MoAlB MAB phase: calculated and measured properties

Mean speed of sound
- calculated, r2SCAN: 5.43 km/s
- measured: 5.364 km/s (layered orthorhombic MoAlB, ceramic, 300 K, resonant ultrasound spectroscopy)

Bulk modulus
- calculated, r2SCAN: 225 GPa
- calculated, PET-OMAD-S (machine-learned potential): 200.2 GPa
- calculated, r2SCAN+rVV10: 228 GPa
- calculated, PBEsol: 220.9 GPa
- calculated, PBE: 211 GPa
- measured: 232.9 GPa (layered orthorhombic MoAlB, ceramic, 300 K, resonant ultrasound spectroscopy)